* AlLa₃CaSrO₈ (Amm2, No. 38): HSE06 theoretical band gap 4.29 eV
* LaAsSe₃ (Pna2₁, No. 33): HSE06 theoretical band gap 1.59 eV
* Rb2PO3F (Pnma): HSE06 theoretical band gap 6.24 eV
* α-Bi₂O₃ (P2₁/c, No. 14): HSE06 theoretical band gap 3.37 eV; vs experimental value: band gap 2.85 eV (α, monoclinic)
* BiInO2 (R-3m): HSE06 theoretical band gap 0.00 eV
* LiGaAs2O7 (C2): G0W0 with spin-orbit coupling theoretical band gap 6.16 eV
* Sc2O2Se (P63/mmc): HSE06 theoretical band gap 2.17 eV
* half-Heusler YPdBi (F-43m): HSE06 theoretical band gap 0.31 eV; vs experimental value: band gap 0.1 eV (4.6 K, scanning tunnelling spectroscopy)
* Mo₃Ni₂O₈ (P6₃mc, No. 186): HSE06 theoretical band gap 2.85 eV; vs experimental value: band gap 1.7 eV (polar hexagonal A2Mo3O8 (kamiokite type), single crystal, optical transmittance)
* Mg₂PbF₆ (P4/mmm, No. 123): HSE06 theoretical band gap 6.74 eV
* ordered CuTe₀.₇₅S₀.₂₅ (Pmm2, No. 25): HSE06 theoretical band gap 0.00 eV
* MgN₂H₆Cl₂ (Imma, No. 74): HSE06 theoretical band gap 6.41 eV
* LiBaP₃O₉·3H₂O (P-1, No. 2), start: HSE06: GW (G0W0@HSE06) theoretical band gap 9.69 eV
* WZr₃N₆ (Cmc2₁, No. 36): an optimally tuned hybrid with spin-orbit coupling theoretical band gap 2.44 eV
* TbYAl (Pnma), no spin: r2SCAN (remark: 4f levels left out) theoretical band gap 0.00 eV
* Ag3PS4 (Pmn21): HSE06 theoretical band gap 2.21 eV; vs experimental value: optical gap 2.43 eV (at room temperature, by diffuse reflectance)